Calculated properties

formula & space group & system & observed & theory & computed minimum vertical band gap [eV] \\
\hline
cubic perovskite potassium trifluoromagnesate & - & +1.5% uniaxial deformation along [110] & - & GW (G0W0@PBE) & 11.58 \\
α-dilanthanum trisulfide & - & biaxially strained by +1.5% in the (001) plane & unstrained La2S3 (γ, Th3P4-defect structure, I-43d): optical gap = 2.8 eV & DFT (LDA) & 0.763 \\
CrSi$_{2}$ (chromium disilicide) & P6$_{4}$22 & - & smallest direct gap = 0.67 eV (optical absorption) & GW (G0W0@PBE) & 0.678 \\
paraelectric lithium metaniobate & R$\bar{3}$c & biaxially strained by -1.5% in the (11$\bar{2}$0) plane & unstrained LiNbO3 (R3c): smallest direct gap = 3.9 eV (single crystal, 298 K, direct transition) & DFT-PBEsol & 2.631 \\
Ce2SrPbO6 & R3 & -3% biaxial strain in the (11-20) plane, other dimensions held & - & DFT-PBEsol & 1.968 \\
WTeO6 & R-3 & +3% biaxial strain in the (0001) plane & - & HSE06@PBE & 3.071 \\
LaNaO$_{2}$ & R$\bar{3}$m & using the LaCuO$_{2}$ cell parameters & - & DFT (LDA) & 1.566 \\
ordered InGa$_{0.5}$Al$_{0.5}$O$_3$ & P$\bar{6}$m2 & under biaxial strain of +2.4% in the (0001) plane & - & PBE+D3(BJ) & 1.713 \\
Ga5AlAs6 & Pm & - & - & HSE06@PBE & 1.419 \\
CuPt-ordered GaAlAs2 & R3m & at 1 GPa & - & DFT-PBEsol & 0.692 \\
GaSbSe$_{3}$ & Pnma & - & - & DFT (LDA) & 0.848 \\
Ba$_{2}$CaWO$_{6}$ (barium calcium tungsten oxide) & I4/m & - & optical gap = 3.6 eV (at room temperature, from the onset of optical absorption) & HSE06@PBE & 4.778 \\